Calculated properties

ZnAl2C2 (R-3m) / the RPA on formation and cohesion (on PBEsol's orbitals) / formation energy by the RPA -0.05 eV per atom / cohesive energy by the RPA 4.33 eV per atom
half-Heusler TaCoSn / hybrid DFT (HSE06) / theoretical least direct gap 1.98 eV
Sc(OH)2Br (P-1) / r²SCAN+rVV10 / volume 12 Å³ per atom
NaLiSi3O7 (Cc) / an optimally tuned hybrid (PBE-based) / theoretical excess of the least direct gap over the band gap, by the optimally tuned hybrid 0.18 eV / tuned share of exact exchange at short range 39.2 % / spread of the Wannier function that it's tuned on 1.04 Å²
BaMn4SiSb2 (P4/mmm) / DFT (r2SCAN) / largest atomic moment 3.97 μB / magnetisation 0.00 T / lead of parallel spins over the best other order -260.3 meV per magnetic atom
LiPtAl2 (Fm-3m) / DFT (r2SCAN) / volume 14 Å³ per atom; vs expt.: volume = 13.44 Å³/atom (diffraction)
rock-salt silver chloride (Fm-3m) / r²SCAN+rVV10 / theoretical least direct gap 3.60 eV; vs expt.: smallest direct gap = 5.15 eV
rutile CrO2 (P42/mnm) / DFT-PBE / bulk modulus 233 GPa; vs expt.: bulk modulus = 235 GPa (powder, high-pressure X-ray diffraction)
TiNiSi-type LaPtSn (Pnma) / DFT (r2SCAN) / bulk modulus 99 GPa
MgNiO2 (R-3m) / r²SCAN+U, Reuss's bound at 300 K / Reuss bulk modulus at 300 K by r2SCAN+U 179 GPa
Rb5AuSn4 (Cc) / a learned potential / height above the crystal of the lowest other structure that a search finds, as a learned potential, and not DFT, relaxes both -10 meV per atom
Zr5BSb3 (P6_3/mcm) / r²SCAN+rVV10 / density 7.72 g/cm³ / energy above competing phases -15 meV/atom / cohesive energy 5.88 eV/atom / states at Fermi level 0.32 per eV per atom